Simulation summary

According to BLYP, NiBa3O4 [R-3c] has a calculated occupied-unoccupied gap of 0.610 eV.
At the vdW-DF-cx level, MoTaHf2Si2 [Pmc21] shows a calculated E_gap of 0.00 eV.
According to r2SCAN+D3(BJ), a (001) slab of SnCdK2S4 [I-42m] (13.4 Å slab) has an E_vac − E_CBM of 5.57 eV.
According to GGA-PBEsol, a (010) slab of TlNa4I5 [Immm] (6.6 Å slab) has a surface energy σ of 0.09 J/m2.
At the r²SCAN level, TiIrRhAl [Imm2] shows a Debye characteristic temperature from elastic data of 454.3 K.
At the r2SCAN+D3(BJ)-ATM level, the (11-20) surface of RbTlS [P3m1] (10.7 Å film) shows an E_vac − E_CBM of 2.00 eV.
According to r²SCAN, a (010) slab of AlAu [Pnma] (7.0 Å slab) has a calculated E_gap of 0.00 eV. Experimentally, bulk AlAu (monoclinic B31, P21/m) has a band gap of 0 eV (metallic, no gap).
According to PET-OMAD-S (machine-learned potential), Sc3Ir2In3 [P-62m] has an incompressibility of 108 GPa.
According to r2SCAN+rVV10, Cu2TeBr6 [R-3] has a calculated E_gap of 1.60 eV.
According to r²SCAN, a (110) slab of InRu3Nb2 [P4/mmm] (6.7 Å slab) has an average nearest-neighbor distance of 2.626 Å, a geometric slab thickness excluding atomic radii of 5.344 Å and a shortest interatomic distance of 2.540 Å.
At the BLYP level, neutral interstitial Cs in ordered Cs0.5Li0.5CuBr2 [I222] (supercell size: 32 atoms, reference: pure elements) (remark: doubtful: it includes the strain energy of another functional's geometry) shows a ΔE_f of 0.50 eV.
According to r²SCAN, a Mg atom occupying a Ti lattice site (next to 4 Al and 8 Co) in Al3Co6NbTi2 [Pmm2] (site fraction 1/8) has a D(E) averaged from about 0.4 eV below to about 0.4 eV above E_F of 0.637 states/eV per atom.
At the HISS level, a sheet of LaH2Cl [R-3m] (3-layer stack) shows a calculated direct band gap of 3.971 eV and a hole effective mass (harmonic mean over directions) of 0.281 m_0.
At the PET-OMat-S (machine-learned potential) level, a (110) slab of Al5Cu2Ni2Ru [P4/mmm] (8.4 Å slab) shows a surface energy σ of 1.46 J/m2.
According to GGA-PBEsol, MgPt2Si2 [C2/m] has a softest optical mode frequency at q = 0 (negative if unstable) of 99.52 1/cm.
At the HSE level, SnIn2Rh2 [P-3m1] shows a D(E) averaged from about 0.2 eV below to about 0.2 eV above E_F of 0.341 states/eV per atom.
At the PBEsol+U level, a (11-20) slab of OsCrTlO6 [P312] (10.2 Å slab) shows a net magnetization of 0.22 μ_B/atom.
At the GGA-PBEsol level, β-KBH4 shows a volume per atom of 11.4 Å³ per atom. Experiment gives it a volume of 12.01 Å³/atom (diffraction).
According to GGA-PBEsol, an Au atom occupying a Zn lattice site (site 1 of 2) in Zn6Cr [I4/mmm] (site fraction 1/24) has a D(E) averaged from about 0.4 eV below to about 0.4 eV above E_F of 0.457 states/eV per atom, a spin polarisation of the electronic states near the Fermi level of -18.13 %, a net spin magnetization integrated over the cell of 2.147 Bohr magnetons and a largest local magnetic moment (spin contribution) of 2.123 Bohr magnetons.
At the r2SCAN-L level, Ca5Ir3O12 [P-62m] shows a D(E) averaged from about 0.4 eV below to about 0.4 eV above E_F of 0.541 states/eV per atom.
At the GGA-PBEsol level, ordered Ba0.5Sr0.5AgAuSnSe4 [P2] shows a volume per atom of 27.1 Å³ per atom.
At the evGW0@r2SCAN level, neutral interstitial Si in ordered Sn0.5Ge0.0625Si0.4375 [P-4] (32 atoms per supercell) (remark: doubtful) shows a calculated occupied-unoccupied gap of 0.195 eV.
At the r²SCAN level, Ca2Ag2Al3 [C2/m] shows a cell length a of 10.59 Å, a unit-cell parameter b of 4.479 Å and a c lattice constant of 7.016 Å.
At the r²SCAN level, a (11-20) slab of ordered HfAs0.5P0.5 [P63/mmc] (7.4 Å slab) shows a calculated E_gap of 0.00 eV.